DFT results

According to GGA-PBE, γ′-Fe4C (+3% biaxial strain in the (001) plane) has a cell volume per atom of 11.0 Å³ per atom.

According to LDA, Ti6AlSiC4 in P-6m2 has a cell volume per atom of 11.8 Å³ per atom.

According to MACE-MPA-0+D3(BJ) (machine-learned potential), MnZn4S5 in P3m1 (-2.4% biaxial strain in the (11-20) plane) has a cell volume per atom of 19.3 Å³ per atom.

In the lab, unstrained SiC (R3m) shows a volume of 10.33 Å³/atom (diffraction). At the MACE-MPA-0 (machine-learned potential) level, 4H-SiC in P63mc (+2.4% uniaxial strain along [1-100]) shows a cell volume per atom of 10.7 Å³ per atom.

At the MACE-MPA-0 (machine-learned potential) level, Hf2TiCN2 in I4/mmm shows a cell volume per atom of 11.2 Å³ per atom.

According to GGA-PBEsol, VHfZrNbO8 in I-4 (at 1.5 GPa) has a cell volume per atom of 10.6 Å³ per atom.

At the MACE-MPA-0 (machine-learned potential) level, Ti2PtNiSi2 in P21/m shows a cell volume per atom of 14.2 Å³ per atom.

According to rigid-ion Morse (force field), MgZn3O4 in Amm2 (-2.4% biaxial strain in the (010) plane) has a cell volume per atom of 12.0 Å³ per atom.